Simulation summary

Compound, Space group, Case, Method, Remark, Result, experiment
tetragonal ordered Mg0.5Zn0.5Se, P-4m2, at p = 2 GPa, PBEsol, -, "lowest zone-centre optic mode frequency (negative when imaginary) 65.84 1/cm; average lattice thermal conductivity at 300 K 11.07 W m-1 K-1; κL (⊥ c, 300 K) 11.94 W m-1 K-1; lattice thermal conductivity in the c direction at 300 K 9.344 W m-1 K-1; orientation-averaged phonon thermal conductivity at 300 K for isotopically pure material 11.52 W m-1 K-1", -
rhombohedral ordered HgSe0.4Te0.6, R3m, cell parameters taken from Cd5Se2Te3, PBEsol, -, lowest zone-centre optic mode frequency (negative when imaginary) 15.35 1/cm, -
orthorhombic PtPd2, Cmcm, -, r2SCAN-L, -, density of states within about 0.2 eV of the Fermi energy 2.016 states/eV per atom, -
rhombohedral Pd5In, R32, -, r²SCAN, -, "ρ 11.46 g/cm3; nearest-neighbor distance averaged over all atoms 2.783 Å; a-axis length 4.838 Å; unit-cell parameter c 13.88 Å; ⟨dNN⟩ (Pd site, 12-fold coordination) 2.806 Å", -
trigonal ordered Mg0.5Zn0.5O, P3m1, (0001) in-plane biaxial strain of +1%, rigid-ion Morse (force field), -, volume per atom 11.9 Å³/atom, -
BeMgSnSiP4, I-4, -, r²SCAN, without LO-TO splitting, highest Γ-point phonon frequency 510 1/cm, -
TaZrMo2P4, Amm2, -, PET-OMat-S (machine-learned potential), -, VRH shear modulus G 107.0 GPa; Young's modulus (Voigt–Reuss–Hill average) 267.1 GPa; Poisson's ratio (Voigt–Reuss–Hill average) 0.248; polycrystalline P-wave velocity 6.426 km s⁻¹; transverse elastic wave velocity in the polycrystal 3.721 km s⁻¹; θD from the mean sound velocity 490.1 K, -
tetragonal Hf2Rh, I4/mcm, -, MACE-MPA-0 (machine-learned potential), -, bulk elastic modulus 133 GPa, -
SrCa2O3, P-3m1, at 4 GPa, LDA, -, computed E_gap 3.26 eV, -
orthorhombic ordered Sr0.25Ca0.75AuSb, Fmm2, -, PBEsol, doubtful: the cell and its end members may not have kept one structure, "energy of mixing ΔE_mix (reference states: SrAuSb and CaAuSb, both in space group P-6m2) 5.322 meV/atom", -
hexagonal SrPt5, P6/mmm, -, PBEsol, -, volume per atom 18.3 Å³/atom, volume = 18.35 Å³/atom (diffraction)
MgZnGe2P4, I-4, -, PET-OMat-S (machine-learned potential), -, lowest zone-centre optic mode frequency (negative when imaginary) 97.33 1/cm, -
tetragonal BeAg2SnSe4, I-4, -, optB86b-vdW, doubtful: it includes the strain energy of another functional's geometry, E_form -0.34 eV per atom, -
tetragonal MgNa2SnS4, I-4, -, PET-OMat-S (machine-learned potential), -, VRH shear modulus G 9.17 GPa; Young's modulus (Voigt–Reuss–Hill average) 24.85 GPa; elastic stiffness constant C11 51.48 GPa; elastic stiffness constant C12 24.74 GPa; elastic stiffness constant C13 27.13 GPa; elastic stiffness constant C33 25.52 GPa, -
Rb2NaLiZn2Se4, C222, -, PBEsol, without LO-TO splitting, highest Γ-point phonon frequency 390 1/cm, -
monoclinic ordered CrAl0.5Ga0.5S3, Cm, -, optB88-vdW+U, -, maximum local spin moment 3.076 μB, -
tetragonal Ca2NiIn, P4/mmm, -, PET-OMat-S (machine-learned potential), -, largest normal-mode wavenumber at the simulation cell's Brillouin-zone center 196.4 1/cm, -
trigonal TiO2, P3221, -, AM05, -, volume per atom 19.8 Å³/atom, TiO2 (P42/mnm): volume = 10.41 Å³/atom (diffraction)
trigonal ordered Hf0.5Ti1.5SiC3, P3m1, "+1.5% biaxial strain in (0001), no Poisson relaxation", HSE06, -, computed E_gap 1.52 eV, -
orthorhombic LaNi2Si, Pmmn, -, HSE12, -, density of states within about 0.2 eV of the Fermi energy 0.527 states/eV per atom, -
hexagonal YW2B6, P6/mmm, -, MACE-MPA-0 (machine-learned potential), -, VRH shear modulus G 165.1 GPa; Young's modulus (Voigt–Reuss–Hill average) 401.3 GPa; elastic stiffness constant C11 502.5 GPa; elastic stiffness constant C12 93.53 GPa; elastic stiffness constant C13 141.0 GPa; elastic stiffness constant C33 367.1 GPa, -
trigonal NbWHfC3, P3m1, -, PET-MAD-S 1.6 (machine-learned potential), -, elastic stiffness constant C44 65.67 GPa; Poisson's ratio (Voigt–Reuss–Hill average) 0.342; polycrystalline P-wave velocity 5.525 km s⁻¹; transverse elastic wave velocity in the polycrystal 2.707 km s⁻¹; θD from the mean sound velocity 374.1 K, -
orthorhombic PbSn2S2Se, Cmc21, -, PBEsol, -, lowest zone-centre optic mode frequency (negative when imaginary) 37.04 1/cm, -
PdAgO2, Pmna, -, PBEsol+DMFT, -, highest long-lived on-site d-electron moment in the paramagnetic (PM) phase 0.021 μB; largest instantaneous d-electron local moment 0.872 μB; mass enhancement m*/m 1.011, -